DFT results

Q: What does r2SCAN give for CsK2Bi2Ta3O12 (C2/m)?
A: The ρ is 5.95 g/cm³, the E_hull (compound itself excluded from the hull) is 98 meV/atom and the atomization energy per atom is 5.65 eV atom⁻¹.

Task: estimate the r2SCAN+U+rVV10 result for Cu2Ti5O12 (P2_1/c).
Answer: maximum local moment m_max 0.68 μ_B, spontaneous magnetization 0.00 T and ferromagnetic stabilization energy relative to the lowest competing magnetic order -22 meV per magnetic atom

Q: What does the study of a defect (r2SCAN, against HSE06's band edges) give for interstitial H in spinel MgIn2O4 (Fd-3m)?
A: The E_form (mid-gap Fermi level, growth conditions favoring the defect) is 0.24 eV.

Task: estimate the r2SCAN result for La10Os7Ir3Si10 (P-4m2).
Answer: ρ 9.16 g/cm³, E_hull (compound itself excluded from the hull) 13 meV/atom, atomization energy per atom 6.28 eV atom⁻¹ and total DOS at the Fermi energy 0.56 per eV per atom

Q: What does r2SCAN+U give for AcGaO3 (R-3c)?
A: The ρ is 9.30 g/cm³ and the E_hull (compound itself excluded from the hull) is -46 meV/atom.

Task: estimate the r2SCAN result for HfZr3Fe4Ge2Si2 (Pmm2).
Answer: mean E_vac for a set of vacancies 2.39 eV

Task: estimate the r2SCAN+rVV10 result for CaSc2O4 (Pnma).
Answer: compression modulus 161 GPa

Q: What does r2SCAN+rVV10 give for the (100) face of Ra3SiO (Pnma)?
A: The valence band maximum below the vacuum level is 1.90 eV.

Task: estimate the r2SCANh result for Cu24As7PoS31Br (Cm).
Answer: magnetic moment per atom 0.00 Bohr magnetons per atom

Task: estimate the a learned potential, on slabs that it relaxed and DFT didn't result for RbAl3SnAs4 (P3m1).
Answer: weighted surface energy ⟨γ⟩ from the Wulff construction (slabs optimised with an ML potential, not with DFT) 0.77 J m⁻², surface area share of the dominant form in the equilibrium morphology (slabs relaxed by ML potential, not DFT) 37 %, flatness of the Wulff polyhedron based on surface slabs relaxed only with a machine-learned force field 1.26, equilibrium crystal shape (ECS) elongation from MLFF-relaxed slabs without DFT relaxation 1 and ECS sphericity from MLFF-relaxed slabs without DFT relaxation 0.92

Q: What does r2SCAN give for NaCo4Al2As2 (P4/mmm) (remark: the magnetic order is undecided)?
A: The magnetic moment per atom is 0.00 Bohr magnetons per atom.

Q: What does r2SCAN give for TaNiRh (I4mm)?
A: The ρ is 13.48 g/cm³, the E_hull (compound itself excluded from the hull) is 49 meV/atom, the atomization energy per atom is 6.45 eV atom⁻¹ and the total DOS at the Fermi energy is 0.42 per eV per atom.

Q: What does r2SCAN give for TlScSiS4 (C2/m)?
A: The calculated bandgap is 2.26 eV.

Q: What does r2SCAN give for Hf2NbC2N (Immm)?
A: The ρ is 11.45 g/cm³, the E_hull (compound itself excluded from the hull) is 47 meV/atom, the atomization energy per atom is 7.74 eV atom⁻¹ and the total DOS at the Fermi energy is 0.27 per eV per atom.

Task: estimate the r2SCAN result for GdAg24AlRh6F48 (P1).
Answer: formation energy from the elements -1.68 eV atom⁻¹

Q: What does RPA, on RPBE's structures give for the (102) face of Rh2NbAl (P4/mmm) (sites: 1)?
A: The H adsorption energy (RPA) is -0.97 eV.

Task: estimate the r2SCAN+rVV10 result for Zn3(OH)2S2 (Fdd2).
Answer: ρ 3.95 g/cm³, E_hull (compound itself excluded from the hull) 55 meV/atom and atomization energy per atom 3.50 eV atom⁻¹

Q: What does r2SCAN give for Y2O2(O2) (C2/m) (element: O)?
A: The mean O 1s core-level shift due to screening is 1.77 eV.

Q: What does r2SCAN give for AgBiSe2 (Fd-3m)?
A: The ρ is 7.91 g/cm³, the E_hull (compound itself excluded from the hull) is 0 meV/atom and the atomization energy per atom is 2.87 eV atom⁻¹.
In experiments on AgBiSe2 (room-temperature phase, hexagonal, P-3m1), the density is 7.94 g/cm³ (298 K, X-ray).

Task: estimate the r2SCAN result for the (01-15) face of ScTcC2 (R3m).
Answer: surface formation energy 2.18 J m⁻²

Q: What does r2SCAN give for Dy3YSe6 (R-3)?
A: The formation energy from the elements is -2.15 eV atom⁻¹.

Q: What does r2SCAN+D4 give for skippenite (Bi2TeSe2) (R-3m)?
A: The atomic volume is 31.2 Å³ per atom.
As measured, Bi2TeSe2 (R-3m) has a volume of 29.43 Å³/atom (diffraction).

Q: What does r2SCAN give for the (101) face of CsKPd (Pnma)?
A: The surface formation energy is 0.21 J m⁻².

Task: estimate the HSE06 result for SnGe2O6 (P4_2/mnm).
Answer: calculated bandgap 3.30 eV